Computed values

At the HSE06 level, the (110) surface of Sr2Nb2O7 [C2/m] (5.6 Å film) shows a conduction band minimum below the vacuum level of 2.04 eV.
According to HISS+SOC, the (11-20) surface of Ca2LaBiO6 [R-3] (9.0 Å film) has a conduction band minimum below the vacuum level of 3.18 eV.
At the HSE06 level, a sheet of HPbOI [C2/m] (3 layers) shows a conduction band minimum below the vacuum level of 3.37 eV.
At the r2SCAN+D3(BJ) level, the (100) surface of Ga2O3 [Pbcn] (11.0 Å film) shows a conduction band minimum below the vacuum level of 3.81 eV. Experiment gives Ga2O3 (C2/m) an electron affinity of 4 eV (single crystal, (100) face, photoemission spectroscopy).
At the rMS-RPBEl level, a (100)-oriented surface of orthorhombic Mg<sub>2</sub>S<sub>5</sub>Zn<sub>3</sub> [No. 44] (3.9 Å thin film) shows a conduction band minimum below the vacuum level of 2.66 eV.
At the N12-SX level, a (10-11)-oriented surface of hexagonal OSr [No. 194] (6.0 Å thin film) shows a conduction band minimum below the vacuum level of 2.12 eV. When OSr (Fm-3m) is measured, the electron affinity is 1 eV.
According to WC, a (110)-oriented surface of monoclinic I<sub>2</sub>Pb<sub>3</sub>S<sub>2</sub> [No. 12] (12.3 Å thin film) has a conduction band minimum below the vacuum level of 3.68 eV.
According to HISS, a (11-20)-oriented surface of rhombohedral CaINSr [No. 166] (5.8 Å thin film) has a conduction band minimum below the vacuum level of 2.12 eV.